Formula; Space group; lab value; Functional; Volume [A^3/atom]
trigonal Hg₃ScHf₅N₅; P3m1, #156; -; DFT (r2SCAN); 14
orthorhombic Sr₂Ir₃O₉; Cmcm, #63; -; SCAN; 13
trigonal CsY₃Zr₅N₉; P3m1, #156; -; r²SCAN+rVV10; 14
BiCuSe2; Pnma; -; DFT (r2SCAN); 25
hexagonal WO₃; P6/m, #175; WO3 (P21/c): volume 13.22 Å³/atom (diffraction); DFT (PBEsol); 14
orthorhombic K₂AlBrCl₄; Pbcm, #57; -; r²SCAN+rVV10; 31
Ca7Mg16BeF48; Pm; -; r²SCAN0; 13
CsY2ThAs2Te2; R-3m; -; DFT (r2SCAN); 32